r2SCAN gives a (001)-oriented surface of monoclinic AuInSn (space group No. 12) (11.6 Å thin film) a density of states N(E) averaged over approximately EF ± 0.2 eV of 0.379 states/eV per atom.
PET-MAD-S 1.6 (machine-learned potential) predicts that orthorhombic Ge2PtTi (space group No. 31) has a bulk modulus B of 122 GPa.
PBEsol predicts that Cu substituting for Li in LiFeP (space group P4/nmm) (25% Cu) has a density of states N(E) averaged over approximately EF ± 0.4 eV of 0.570 states/eV per atom.
SevenNet-l3i5 (machine-learned potential) gives orthorhombic O8Si2SnZr (space group No. 71) a G_VRH of 117.0 GPa, an isotropic Young's modulus in the Voigt–Reuss–Hill (VRH) scheme of 299.8 GPa, a Γ-point frequency of the computational cell's topmost phonon branch of 833.1 cm⁻¹ and a ΔH_mix relative to SnSiO4 (Cmmm) and ZrSiO4 (Cmmm) of 10.41 meV/atom.
r2SCAN predicts that a (100)-oriented surface of tetragonal ordered Ba0.5Sr0.5F2 (space group No. 129) (8.4 Å thin film) has an ionization potential of 6.79 eV.
r2SCAN gives a neutral H interstitial in PtPdSe4 (space group P2/m) (24-atom cell, from the pure elements) (remark: doubtful: it includes the strain energy of another functional's geometry) an E_form of 0.66 eV.
PBEsol predicts that the (010) surface of CoFe (space group Cmme) (7.9 Å film) has a density of states N(E) averaged over approximately EF ± 0.2 eV of 1.142 states/eV per atom, a spin polarisation near the Fermi level of -66.05 % and a maximum spin magnetic moment on a single atom of 2.688 μ_B.
LDA predicts that zinc-blende indium antimonide has a cell length a of 6.461 angstrom, a theoretical density of 5.827 g cm⁻³, an average nearest-neighbor distance of 2.798 angstrom and a min. internuclear distance of 2.798 angstrom. As measured, it has a = 6.479 Å (298 K) and a density of 5.789 g/cm³ (cubic, single crystal, 298 K).
HSEsol gives Hg substituting for Ga in a sheet of GaSe (under -1% of biaxial strain in its plane, 12.5% Hg) (remark: doubtful: differences from other cells or methods may come from unequal k-meshes, smearings or other settings) a WF of 6.43 eV.
PW91 gives a freestanding sheet of Se4VW (remark: doubtful) a density of states N(E) averaged over approximately EF ± 0.4 eV of 0.475 states/eV per atom and a spin polarisation near the Fermi level of -16.02 %.
PBE gives the Si(Ga) defect (next to 4 As) in trigonal AsGaInP (space group No. 156) (1/9 substitution) a calculated energy separation between the highest filled and lowest empty states of 0.000 eV.
PBE gives monoclinic Al2GaN3 (space group No. 8) a calculated VBM–CBM gap of 3.49 eV. When Al2GaN3 (alloy, P63mc) is measured, the band gap is 4.87 eV (film, optical transmittance and reflectance).
LDA predicts that a (100)-oriented film of Co2Ru (~9 Å slab cut parallel to {10-12} of the hexagonal parent structure, with Rh occupying the outermost Co sites) has a density of states N(E) averaged over approximately EF ± 0.2 eV of 1.502 states/eV per atom, a spin polarisation near the Fermi level of -10.83 % and a maximum spin magnetic moment on a single atom of 1.349 μ_B.
LDA predicts that a (100)-oriented surface of α-cristobalite-like carbon dioxide (4.1 Å thin film) has an ionization potential of 7.93 eV.
PET-MAD-S 1.6 (machine-learned potential) predicts that the neutral V(Ba) defect (next to 4 Al, 8 Ba and 3 Sb) in orthorhombic AlBa2Sb (space group No. 38) (32 atoms per supercell, pure elements as reference) has an E_form of 2.21 eV.
PBEsol predicts that rhombohedral ordered Mg0.75Zn0.25O (space group No. 166) has a volume per atom of 9.5 Å³ per atom.
r2SCAN predicts that the (001) surface of CrB (space group Cmcm) (11.6 Å film) (remark: doubtful: it includes the strain energy of another functional's geometry) has a surface energy σ of 3.71 J/m^2.
LDA predicts that orthorhombic N3NbTa2 (space group No. 46) has a formation enthalpy of -1.57 eV per atom.
PBEsol gives the neutral V(Sr) defect in orthorhombic Cd5Pt5Sr2 (space group No. 38) (36-atom simulation cell) an average nearest-neighbor outward relaxation at the defect site of -0.079 angstrom and a greatest distance moved by any host atom of 0.731 angstrom.
r2SCAN+rVV10 gives a freestanding sheet of monoclinic MoReS4 (space group No. 8) (2 layers thick) a density of states N(E) averaged over approximately EF ± 0.2 eV of 0.445 states/eV per atom.
WC gives a (110)-oriented surface of rock-salt barium oxide (space group No. 225) (11.9 Å thin film) (remark: doubtful: it includes the strain energy of another functional's geometry) a surface energy σ of 0.70 J/m^2.
PBE predicts that the (100) surface of SrCu2Sb2 (space group P4/nmm) (11.5 Å film) has a density of states N(E) averaged over approximately EF ± 0.2 eV of 0.315 states/eV per atom.
PW91 predicts that tetragonal Ge3PdPt3Si (space group No. 107) has a calculated VBM–CBM gap of 0.00 eV.
PBE predicts that a (010)-oriented surface of orthorhombic TiSiO4 (titanium orthosilicate) (space group No. 65) (6.2 Å thin film) has an EA of 6.21 eV.
r2SCAN predicts that cubic Ge6Hf4Ni7 (space group No. 229) has a density of states N(E) averaged over approximately EF ± 0.4 eV of 0.723 states/eV per atom.
PBE gives 3C-silicon carbide (space group No. 216) a volume per atom of 10.6 Å³ per atom. As measured, it has a volume of 10.35 Å³/atom (diffraction).
r2SCAN gives a (010)-oriented surface of orthorhombic N6Sc5Y (space group No. 65) (6.8 Å thin film) an ionization potential of 3.87 eV.
vdW-DF-cx predicts that a (110)-oriented surface of L10 IrV (space group No. 123) (9.6 Å thin film) has a WF of 4.52 eV.
PBEsol predicts that a neutral P vacancy in B2NP (space group P3m1) (36-atom cell, from the pure elements) has an E_form of 2.44 eV.
SCAN gives the neutral V(N) defect (site 3 of 4) in rhombohedral Ga5InN6 (space group No. 146) (24 atoms per supercell, pure elements as reference) (remark: doubtful: it includes the strain energy of another functional's geometry) an E_form of 3.30 eV.
PBE gives the neutral V(Ta) defect (site 2 of 4) in hexagonal N6NbTa5 (space group No. 174) (36 atoms per supercell, pure elements as reference) (remark: doubtful: it includes the strain energy of another functional's geometry) an E_form of 3.79 eV.
PBEsol gives the (110) surface of Fe3Al (space group Fm-3m) (6.0 Å film) a WF of 4.84 eV.